Simulation summary

At the DFT (r2SCAN) level, intermetallic Pr3Rh4Sn13 in Pm-3n, No. 223 shows a bulk modulus B of 92 GPa.

At the r²SCAN+rVV10 level, the silver zinc gallium telluride AgZn2GaTe4 in I-42m, No. 121 shows a bulk modulus B of 51 GPa.

According to DFT (r2SCAN), intermetallic FeRh6Al in C2/m, No. 12 has a bulk modulus B of 242 GPa.

At the DFT (r2SCAN) level, Ti2CAs in R3m, No. 160 shows a bulk modulus B of 174 GPa.

According to DFT (r2SCAN), intermetallic HfRh5Zn2 in I4/mmm, No. 139 has a bulk modulus B of 215 GPa.

At the r²SCAN+rVV10 level, Ge3TeSe2 in P3m1 shows a bulk modulus B of 40 GPa.

According to r²SCAN+U, the barium lanthanum manganese oxide BaLaMnO4 in Pnma, No. 62 has a bulk modulus B of 126 GPa.

According to DFT (r2SCAN), lanthanum oxyorthosilicate in P21/c, No. 14 has a bulk modulus B of 95 GPa.

According to r²SCAN+U, Ca5Co2Sc2O12 in C2 has a bulk modulus B of 116 GPa.

At the DFT (r2SCAN) level, ordered Hf0.5Ti0.5C in P4/mmm, No. 123 shows a bulk modulus B of 247 GPa.

According to DFT (r2SCAN), intermetallic ScMgNi2 in Fm-3m, No. 225 has a bulk modulus B of 108 GPa.

According to r²SCAN+rVV10, the europium indium phosphide Eu3In2P4 in Pnnm, No. 58 has a bulk modulus B of 54 GPa.

At the DFT (r2SCAN) level, AGGS in P1, No. 1 shows a bulk modulus B of 34 GPa.

At the DFT (r2SCAN) level, monoclinic Ta6S shows a bulk modulus B of 205 GPa.

According to DFT (r2SCAN), intermetallic LaCu2Ga3 in P6/mmm, No. 191 has a bulk modulus B of 97 GPa.

At the DFT (r2SCAN) level, the barium iridium phosphide BaIr2P2 in I4/mmm, No. 139 shows a bulk modulus B of 110 GPa.

According to r²SCAN+U, szomolnokite (FeSO4·H2O) in C2/c has a bulk modulus B of 52 GPa. Experimentally, FeSO4·H2O (C2/c) has a bulk modulus of 45 GPa (high-pressure diffraction).

At the DFT (r2SCAN) level, ZrRh5Al4 in P4/mmm shows a bulk modulus B of 206 GPa.

According to DFT (r2SCAN), intermetallic InGa12Al6 in R-3m, No. 166 has a bulk modulus B of 62 GPa.

At the r²SCAN+rVV10 level, the bismuth indium selenide BiIn2Se4 in Imma, No. 74 shows a bulk modulus B of 53 GPa.

According to DFT (r2SCAN), intermetallic CrFe6Al5 in Cmmm, No. 65 has a bulk modulus B of 111 GPa.

According to DFT (r2SCAN), SrZrSi3O9 in P-6c2, No. 188 has a bulk modulus B of 111 GPa.

According to r²SCAN+U, Ni2P5O16 in P2/c, No. 13 has a bulk modulus B of 46 GPa.

At the DFT (r2SCAN) level, the barium nickel nitride BaNi2N4 in Cmmm, No. 65 shows a bulk modulus B of 89 GPa.

According to DFT (r2SCAN), Nb2NiP in P21/m has a bulk modulus B of 226 GPa.

According to DFT (r2SCAN), the palladium copper antimonide Pd9CuSb2 in P4/mmm, No. 123 has a bulk modulus B of 166 GPa.

At the r²SCAN+U+rVV10 level, the manganese platinum chloride MnPtCl6 in C2, No. 5 shows a bulk modulus B of 19 GPa.

At the r²SCAN+rVV10 level, the barium copper zinc arsenide Ba3Cu2Zn2As4 in P-3m1, No. 164 shows a bulk modulus B of 60 GPa.

According to DFT (r2SCAN), intermetallic Mg6AgGa5 in Cmmm, No. 65 has a bulk modulus B of 57 GPa.

According to DFT (r2SCAN), intermetallic Ba3In2Sn4 in C2/m, No. 12 has a bulk modulus B of 35 GPa.

According to r²SCAN+U, the barium tin molybdenum oxide Ba3Sn2MoO9 in C2/m, No. 12 has a bulk modulus B of 163 GPa.

At the DFT (r2SCAN) level, the calcium zinc hafnium sulfide Ca2ZnHfS5 in Cmc21, No. 36 shows a bulk modulus B of 46 GPa.